First-principles data

At the G₀W₀@r²SCAN level, RaSiN2 [Cmce] shows a calculated E_g^G₀W₀ of 4.27 eV.
At the G₀W₀@r²SCAN level, Ra2Ba2O(O2)3 [P4/nmm] shows a calculated E_g^G₀W₀ of 3.82 eV.
At the G₀W₀@r²SCAN level, pyrochlore Tm2Pt2O7 (remark: 4f levels left out) shows a calculated E_g^G₀W₀ of 3.29 eV.
According to G₀W₀@r²SCAN, SrSeO3 [P21/c] has a calculated E_g^G₀W₀ of 7.18 eV.
According to G₀W₀@r²SCAN, HgSn(BO3)2 [R-3] has a calculated E_g^G₀W₀ of 4.24 eV.
According to G₀W₀@r²SCAN, LaO(NO3) [P-62c] has a calculated E_g^G₀W₀ of 4.27 eV.
According to G₀W₀@r²SCAN, Ba3SrTi4O12 [I4mm] has a calculated E_g^G₀W₀ of 3.56 eV.
At the G₀W₀@r²SCAN level, TiWO5 [C2/m] shows a calculated E_g^G₀W₀ of 3.26 eV.
At the G₀W₀@r²SCAN level, Sr6PbZr(BO3)6 [R-3] shows a calculated E_g^G₀W₀ of 6.39 eV.
According to G₀W₀@r²SCAN, NaTlF4 [P63mc] has a calculated E_g^G₀W₀ of 5.65 eV.
At the G₀W₀@r²SCAN level, Sr3O2(OH)2 [R-3m] shows a calculated E_g^G₀W₀ of 6.15 eV.
According to G₀W₀@r²SCAN, Cs2GaAlTe4 [I-42m] has a calculated E_g^G₀W₀ of 2.74 eV.
At the G₀W₀@r²SCAN level, Na3BiO4 [P2/c] (against: water) shows a calculated E_g^G₀W₀ of 3.30 eV. As measured, Na3BiO4 (P2/c) has a band gap of 2.61 eV (monoclinic, powder).
At the G₀W₀@r²SCAN level, cubic perovskite CsMgCl3 [Pm-3m] shows a calculated E_g^G₀W₀ of 7.55 eV. In experiments on CsMgCl3 (P63/mmc), the band gap is 8.5 eV.
At the G₀W₀@r²SCAN level, SnTeO4F2 [P21/c] shows a calculated E_g^G₀W₀ of 3.29 eV.
At the G₀W₀@r²SCAN level, ZrW2O8 [P-1] shows a calculated E_g^G₀W₀ of 2.68 eV. In experiments on ZrW2O8 (P213), the band gap is 4.0 eV (powder).
At the G₀W₀@r²SCAN level, HgF2·H2O [Pcca] shows a calculated E_g^G₀W₀ of 3.79 eV.
According to G₀W₀@r²SCAN, PbLa6HfO12 [R-3] has a calculated E_g^G₀W₀ of 4.70 eV.
According to G₀W₀@r²SCAN, HoAsO4 [I41/amd] (remark: 4f levels left out) has a calculated E_g^G₀W₀ of 7.23 eV.
According to G₀W₀@r²SCAN, CaSc2O4 [Pnma] has a calculated E_g^G₀W₀ of 6.09 eV.
At the G₀W₀@r²SCAN level, Li2BiTaO6 [Pc] shows a calculated E_g^G₀W₀ of 2.63 eV.
At the G₀W₀@r²SCAN level, Li2SrS2 [P-3m1] shows a calculated E_g^G₀W₀ of 5.24 eV.
At the G₀W₀@r²SCAN level, InNbMoO7 [P21/m] shows a calculated E_g^G₀W₀ of 4.04 eV.
At the G₀W₀@r²SCAN level, Zn2PCl [I-42d] shows a calculated E_g^G₀W₀ of 3.31 eV.